Compound; Symmetry; System; Method; Remark; Result; experiment
CaPb(BO3)2; R-3; no spin; r²SCAN; -; volume per atom 11.7 Å^3/atom; -
Be2SnGeP4; I-4; Ge-site Ga (GaGe); the study of a defect (r2SCAN, against HSE06's band edges); -; "ΔEf of the defect at midgap under optimal growth conditions for its formation -0.03 eV; defect formation energy at mid-gap on the lowest-energy site under the most favorable growth conditions -0.03 eV"; -
(0001)-oriented Ba2Mg2Al15 surface; R-3m; -; r²SCAN; -; surface energy γ 0.73 J m⁻²; -
Co2B (dicobalt boride); I4/mcm; (332) surface plane; r²SCAN; -; work function φ 4.90 eV; -
TlCaHfF7; Cmcm; -; a fit to the RPA's screening (on r2SCAN's bands); -; inverse screening length 1.35 Å⁻¹; -
InS (indium monosulfide); Pnnm; -; HSE; -; theoretical Eg 2.53 eV; band gap 1.9 eV (single crystal, 300 K, optical measurements)
(112)-oriented NbCuSi2 surface; P4/nmm; -; r²SCAN; -; surface energy γ 2.00 J m⁻²; -
Ho3Er3MnBi2; P-62m; -; r²SCAN; 4f moments left out; net spin moment 0.12 μB/atom; -
LuB4 (lutetium tetraboride); P4/mbm; -; r2SCAN+rVV10; -; E_form -0.61 eV per atom; -
Sc4NiCu; F-43m; -; r²SCAN; -; net spin moment 0.00 μB/atom; -
K2HgO2; I4/mmm; -; r2SCAN+rVV10; -; B0 37 GPa; -
orthorhombic CaVO3; Pnma; -; r2SCAN+U; -; "highest magnetic moment on any atom 0.75 μ_B; saturation magnetization 0.00 T; energy by which FM order is favored over the best competing order -35 meV per magnetic atom"; -
GeSi2S6; C2/c; -; HSE; -; theoretical Eg 2.80 eV; -
Sr2Ag2ZrS5; C2/m; -; HSE; -; theoretical minimum vertical gap between the valence and conduction bands 1.47 eV; -
Ra2CaOsO6; Fm-3m; -; r²SCAN; -; "elongation of the crystal's equilibrium form 1; flatness of the Wulff polyhedron 1; mean surface energy of the equilibrium morphology 1.025 J m⁻²; 5 nm particle formation energy -2.353 eV per atom; sphericity Ψ of the equilibrium particle shape 0.96"; -
Hf5CuPb3; P63/mcm; -; r²SCAN; -; E_form -0.18 eV per atom; -
Sr3Cu2Sc2O5S2; I4/mmm; -; HSE; -; theoretical Eg 3.05 eV; optical gap 3.1 eV (polycrystal, direct, bulk sample)
(12-32)-oriented NiRh3Cd2 surface; R-3m; no spin; r²SCAN; -; surface energy γ 1.68 J m⁻²; -
NbVP; Pnma; -; r²SCAN; -; net spin moment 0.00 μB/atom; -
W15RhC16; Fmm2; dilute limit of Rh doping; r²SCAN; -; "solution energy E_sol of the solute 1.83 eV; dissolution energy per dopant atom at saturation 2.09 eV; solute misfit volume ΔV -0.9 Å3; binding energy E_bind between a dopant atom and a vacancy 0.98 eV"; -
Ti3Tc2Pd; P4/mmm; -; r²SCAN; -; B0 195 GPa; -
InSbS3; Pnma; -; r2SCAN+rVV10; -; volume per atom 23.7 Å^3/atom; -
BiTeO4; Cc; -; r²SCAN; -; "EST(h⁺) 0.31 eV; energy of the self-trapped hole level above the valence band maximum 1.46 eV"; -
Mg2Zn3SeS4; I-4m2; -; derived from HSE06, and from the study of self-trapping (r2SCAN+rVV10, with the carrier's self-interaction removed), with any spin-orbit correction; -; theoretical band gap (including any spin-orbit correction) minus the self-trapped hole level depth 2.69 eV; -